Calculated properties

MnCo3 [P-6m2, no. 187] was studied in MACE-MPA-0 (machine-learned potential), where its compression modulus equals 184 GPa.

As measured, La (Fm-3m) has a volume of 37.30 Å³/atom (diffraction). beta-lanthanum was studied in DFT-LDA, where its volume per atom equals 32.1 Å^3/atom.

Si5Ge3 [P-43m] (at 1 GPa) was studied in GFN1-xTB (tight binding), where its volume per atom equals 22.6 Å^3/atom.

Within DFT (PBE), RbLaS2 [R-3m, no. 166] (uniaxially strained by -0.8% along [0001]) is found to have a conduction-band effective mass of 0.65 m_e.